Computed values

rVV10 gives HfSnO [P3m1] (remark: without LO-TO splitting) a highest optical phonon frequency at Γ of 380 cm-1.
r2SCAN+D3(BJ) gives beryllium selenide (BeSe) [P4/nmm] (+1% uniaxial strain along [100], other dimensions held) (remark: without LO-TO splitting) a highest optical phonon frequency at Γ of 614 cm-1. In experiments on BeSe (F-43m), the highest zone-centre phonon is 501 cm⁻¹ (film, Raman scattering).
HSE12s predicts that CdZn4S3Te2 [R3m] (at 4 GPa) (remark: without LO-TO splitting) has a highest optical phonon frequency at Γ of 358 cm-1.
PBEsol gives MgHf2Au3 [P4/mmm] (at 5 GPa) (remark: without LO-TO splitting) a highest optical phonon frequency at Γ of 262 cm-1.
PBEsol gives SrPbF6 [Fm-3m] (on the lattice of SrThF6) (remark: without LO-TO splitting) a highest optical phonon frequency at Γ of 478 cm-1.
PBEsol gives KMgBi [P4/nmm] (remark: without LO-TO splitting) a highest optical phonon frequency at Γ of 248 cm-1.
PBEsol gives orthorhombic copper germanide (-1.5% biaxial strain in the (001) plane) (remark: without LO-TO splitting) a highest optical phonon frequency at Γ of 258 cm-1.
PET-OMAD-S (machine-learned potential) predicts that SrAuCuSi2 [I-4m2] (+1.6% uniaxial strain along [001], other dimensions held) (remark: without LO-TO splitting) has a highest optical phonon frequency at Γ of 342 cm-1.
BEEF-vdW predicts that double perovskite strontium aluminum tantalate (+1.2% uniaxial strain along [001]) (remark: without LO-TO splitting) has a highest optical phonon frequency at Γ of 823 cm-1.
r2SCAN gives B2AsSb [P-4m2] (remark: without LO-TO splitting) a highest optical phonon frequency at Γ of 680 cm-1.
PBEsol gives CO2 [Pna21] (remark: without LO-TO splitting) a highest optical phonon frequency at Γ of 1234 cm-1. In experiments on CO2 (alpha-CO2 (cubic), Pa-3), the highest zone-centre phonon is 2344 cm⁻¹ (film, 65 K, infrared transmission spectroscopy).
HSE06 predicts that HfSeH2 [R3m] (-0.75% biaxial strain in the (0001) plane) (remark: without LO-TO splitting) has a highest optical phonon frequency at Γ of 1453 cm-1.
HSE06 gives CdAc2O4 [I4/mmm] (remark: without LO-TO splitting) a highest optical phonon frequency at Γ of 656 cm-1.
r2SCAN+D4 gives CdSiN2 [I-42d] (remark: without LO-TO splitting) a highest optical phonon frequency at Γ of 929 cm-1.
r2SCAN+D3(BJ)-ATM gives orthorhombic lanthanum yttrium oxide (at 9 GPa) (remark: without LO-TO splitting) a highest optical phonon frequency at Γ of 658 cm-1.
HSE06 gives Ta2NbWRu2 [Cmmm] (remark: without LO-TO splitting) a highest optical phonon frequency at Γ of 243 cm-1.